Calculated properties

At the MACE-MPA-0 (machine-learned potential) level, PbSb (space group I-4m2) shows a V/N of 31.3 Å³ per atom.
According to PBEsol, Mo2N (space group I41/amd) (-2% biaxial strain in the (001) plane) has a V/N of 11.6 Å³ per atom. Experiment gives unstrained Mo2N (I41/amd) a volume of 11.76 Å³/atom (diffraction).
According to MACE-MPA-0 (machine-learned potential), zinc-blende cadmium sulphide has a V/N of 26.3 Å³ per atom. In experiments on it, the volume is 24.81 Å³/atom (diffraction).
At the PBE level, PZT 50/50 (space group I4/m, tetragonal) (biaxially strained by -1.5% in the (001) plane) shows a V/N of 13.2 Å³ per atom.
At the rev-vdW-DF2 level, ordered Sc0.5Al0.5N (space group R-3m, rhombohedral) shows a V/N of 9.9 Å³ per atom.
At the GFN1-xTB (tight binding) level, fluorite-type ruthenium(IV) oxide shows a V/N of 10.0 Å³ per atom. In experiments on RuO2 (P42/mnm), the volume is 10.46 Å³/atom (diffraction).
At the LDA level, stannite-type copper manganese tin sulfide shows a V/N of 19.0 Å³ per atom.
At the PBEsol level, NbCrAlC (space group P-6m2, hexagonal) (biaxially strained by +1.6% in the (11-20) plane) shows a V/N of 12.9 Å³ per atom.